{"formula": "Pd₂CuBi", "sg": "P-6m2, no. 187", "xc": "LAK", "average volume per atom [Å3/atom]": 21.2}
{"formula": "Mg2CdZnO4", "sg": "P3m1", "case": "P3m1 order with 40% unlike pairs", "xc": "GGA-PBE", "average volume per atom [Å3/atom]": 13.3}
{"formula": "Nb₄W₃Mo", "sg": "Pm, no. 6", "case": "-4.5% (001) biaxial strain", "xc": "GGA-PBE", "average volume per atom [Å3/atom]": 16.3}
{"formula": "Al2InN3", "sg": "Cmc21", "case": "-1.5% biaxial strain in the (001) plane", "xc": "MACE-MPA-0 (machine-learned potential)", "average volume per atom [Å3/atom]": 11.9}
{"formula": "beta′-AgZn", "xc": "PBE+D3(BJ)", "average volume per atom [Å3/atom]": 15.2, "measured": "volume = 15.72 Å³/atom (diffraction)"}
{"formula": "PbSiI₆", "sg": "C2, no. 5", "xc": "PBE+D3(BJ)", "average volume per atom [Å3/atom]": 39.2}
{"formula": "Pb₂CdSe₃", "sg": "P-3m1, no. 164", "xc": "RPBE", "average volume per atom [Å3/atom]": 29.3}
{"formula": "BaSrTi₂O₆", "sg": "Cm, no. 8", "case": "-0.5% uniaxial strain parallel to [010]", "xc": "GGA-PBEsol", "average volume per atom [Å3/atom]": 12.3}
{"formula": "CdHgSTe", "sg": "R3m, no. 160", "case": "+1.5% (0001) biaxial strain", "xc": "GGA-PBE", "average volume per atom [Å3/atom]": 32.0}
{"formula": "YGa4N5", "sg": "R-3m", "xc": "PET-MAD-S 1.6 (machine-learned potential)", "average volume per atom [Å3/atom]": 10.4}
{"formula": "TaWC2", "sg": "P4/mmm", "case": "+1.5% biaxial strain in the (001) plane", "xc": "r²SCAN", "average volume per atom [Å3/atom]": 11.0}
{"formula": "CoAgBr₂", "sg": "R3m, no. 160", "xc": "GGA-PBE", "average volume per atom [Å3/atom]": 25.1}
{"formula": "Cs₂TlGaCl₆", "sg": "Fm-3m, no. 225", "xc": "GGA-PBEsol", "average volume per atom [Å3/atom]": 30.5}
{"formula": "Ge₃C", "sg": "P-4m2, no. 115", "xc": "GGA-PBEsol", "average volume per atom [Å3/atom]": 16.9}
{"formula": "Hf3ZrN2", "sg": "Amm2", "case": "at 15 GPa", "xc": "PET-OMat-S (machine-learned potential)", "average volume per atom [Å3/atom]": 14.6}
{"formula": "B2 TiRh", "sg": "Pm-3m, no. 221", "xc": "optB88-vdW", "average volume per atom [Å3/atom]": 14.9, "measured": "TiRh (P4/mmm): volume = 14.60 Å³/atom (diffraction)"}
{"formula": "FeCoPtNi", "sg": "Pmmm, no. 47", "case": "-0.8% (001) biaxial strain", "xc": "EAM (force field)", "average volume per atom [Å3/atom]": 11.7}
{"formula": "B1 ScN", "case": "+1% (111) biaxial strain", "xc": "PET-MAD-S 1.6 (machine-learned potential)", "average volume per atom [Å3/atom]": 11.4, "measured": "unstrained ScN (Fm-3m): volume = 11.46 Å³/atom (diffraction)"}
{"formula": "GeSi₂O₆", "sg": "C222, no. 21", "case": "-0.8% uniaxial strain parallel to [001]", "xc": "GGA-PBEsol", "average volume per atom [Å3/atom]": 14.8}
{"formula": "Au6InSn", "sg": "P4/mmm", "xc": "MACE-MPA-0 (machine-learned potential)", "average volume per atom [Å3/atom]": 19.3}
{"formula": "Pb₄S₃Se", "sg": "Pmmm, no. 47", "case": "-1.2% (001) biaxial strain", "xc": "PET-OMat-S (machine-learned potential)", "average volume per atom [Å3/atom]": 27.4}
{"formula": "MgZnBi₄O₁₂", "sg": "Pm, no. 6", "case": "+1.6% (001) biaxial strain", "xc": "GGA-PBEsol", "average volume per atom [Å3/atom]": 13.6}
{"formula": "Ta₉Co₂S₆", "sg": "P-62m, no. 189", "case": "-1.5% (0001) biaxial strain", "xc": "SevenNet-0 (machine-learned potential)", "average volume per atom [Å3/atom]": 17.9}
{"formula": "NbSiC₂", "sg": "P3m1, no. 156", "case": "-1% (0001) biaxial strain", "xc": "GGA-PBEsol", "average volume per atom [Å3/atom]": 12.0}